At the r2SCAN level, Ag2Se in P6_222, hexagonal shows a cell volume per atom of 19.0 Å³ per atom. In the lab, Ag2Se (P212121) shows a volume of 19.80 Å³/atom (diffraction).

According to r2SCANh, Hf8Lu3La5O28 in C2, monoclinic has a calculated band gap with SOC of 5.30 eV, a density of 8.50 g/cm3 and an energy relative to competing phases of 30 meV atom⁻¹.

According to PBE, CrMgO4 in Cmcm, orthorhombic has a cell volume per atom of 12.7 Å³ per atom. In the lab, CrMgO4 (Cmcm) shows a volume of 11.78 Å³/atom (diffraction).

According to PBEsol+DMFT at 600 K, paramagnetic, KCo4O8 in I4/m (double counting: following, kelvin: 600) has a PM-state E_gap (DMFT) of 0.0 eV, an effective mass enhancement from dynamical mean-field theory of 1.9, a γ_DMFT per f.u. of 98.6 mJ/(mol K²), a maximum single-axis long-lived local moment of the paramagnetic phase from DMFT of 0.5 μ_B and a largest equal-time local moment along one axis in DMFT of 1.46 μ_B.

At the r2SCAN level, AlPbCsTe3 in Cmcm, orthorhombic shows a density of 5.19 g/cm3, an energy relative to competing phases of 35 meV atom⁻¹ and a cohesive energy per atom of 3.13 eV/atom.

According to r2SCAN+rVV10, SnMn2KO6 in Ama2, orthorhombic has a cell volume per atom of 15.1 Å³ per atom.

At the PBEsol+DMFT at 600 K with a fixed double counting level, B20 MnSi in P2_13, cubic (double counting: fixed, kelvin: 600) shows a magnetic-ion share of the DMFT DOS at the gap edge where that share is smaller (0 if gapless or if a wide band sets the gap) of 0.0 % and a DMFT average long-lived local moment per Mn atom of 0.8 μ_B.

At the PBE level, rock-salt KI shows a magnetic moment of 0.00 μB per atom.

At the PBE level, SnAlCo4Zr2 in P4/mmm, tetragonal shows a magnetic moment of 0.38 μB per atom.

At the r2SCAN level, Co4MnLu in P6/mmm, hexagonal shows a cell volume per atom of 13.9 Å³ per atom.

According to HSE06, AuPd3S4 in P4_2/m, tetragonal has a calculated band gap Eg of 0.00 eV.

According to r2SCAN, Rh3Nb5C in P6_3/mcm, hexagonal has a cell volume per atom of 15.3 Å³ per atom.

At the r2SCAN level, SrNaCsI4 in Imma, orthorhombic shows a magnetic moment of 0.00 μB per atom.

At the r2SCAN level, MgAlBO4 in I-4 shows a cell volume per atom of 10.2 Å³ per atom. Experiment gives MgAlBO4 (Pnma) a volume of 8.66 Å³/atom (diffraction).

At the HSE06 level, Lu2WO6 in P212121 shows a cell volume per atom of 12.5 Å³ per atom. When Lu2WO6 (P2/c) is measured, the volume is 11.96 Å³/atom (300 K, diffraction).

According to r2SCAN, Ni2Sr3O5F2 in I4/mmm, tetragonal has a magnetic moment of 0.00 μB per atom.

According to r2SCAN+U, CrO5As in P4/n, tetragonal has a magnetic moment of 0.14 μB per atom.

At the r2SCAN level, KMgIr4ZnP2 in P4/mmm shows a cell volume per atom of 17.6 Å³ per atom.

According to HSE06, IrSCl3 in Cm has a calculated band gap Eg of 3.27 eV.

At the PBE level, AlW3 in Pm-3n, cubic shows a cell volume per atom of 15.6 Å³ per atom.

At the r2SCAN level, AlMnCo2 in Fm-3m, cubic shows a magnetic moment of 1.03 μB per atom. As measured, AlMnCo2 (Fm-3m) has a saturation moment per atom of 1.002 μB (polycrystal, 4.2 K, magnetisation at 70 kOe).

At the PBE level, LiSrHTe in P3m1 shows a calculated band gap Eg of 2.38 eV.

According to r2SCAN+rVV10, KLi(NO3)2 in R-3 has a shear elastic modulus of 14 GPa and an elastic modulus of 37 GPa.

At the vdW-DF3-opt2 level, IrBi3S6 in R3, rhombohedral shows a cell volume per atom of 24.1 Å³ per atom.

At the r2SCAN level, ReTiGe in P-62m, hexagonal shows a formation energy from the elements of -0.52 eV/atom.

At the r2SCAN+U level, FeCoBa2O6 in P-3m1, trigonal shows a formation energy from the elements of -2.08 eV/atom.

At the r2SCAN level, CrNaTe2 in P-3m1, trigonal shows a density of 5.20 g/cm3, an energy relative to competing phases of -48 meV atom⁻¹ and a cohesive energy per atom of 3.04 eV/atom.

According to PBE, WLiCsO4 in I-4, tetragonal has a calculated direct band gap of 4.71 eV.

According to vdW-DF3-opt2, rhombohedral InSe has a formation energy from the elements of -0.48 eV/atom. Experimentally, it has a formation enthalpy of -118 kJ/mol (rhombohedral, 298 K).

According to diffusion Monte Carlo on cohesion (with LDA's fixed nodes), ClO2F in P1, triclinic has a DMC cohesive energy of 1.96 eV/atom.

At the an independent-particle absorption spectrum (r2SCAN, shifted to HSE06's gap) level, Ta2HfO6F2 in Cm, monoclinic (gap: HSE06, wavelength: 589, thickness: 500) shows a calculated absorption onset relative to the band gap of 0.69 eV, a spread in the absorption edge across light polarizations of 0.07 eV, an absorption coefficient at 589 nm of 0.00 per μm, a theoretical maximum solar cell efficiency for a film 500 nm thick of 0.0 %, an optical constant n at 589 nm of 2.02 and an optical birefringence at 589 nm of 0.112.

According to r2SCAN, BeW2B2 in Cmmm, orthorhombic has a cell volume per atom of 10.0 Å³ per atom.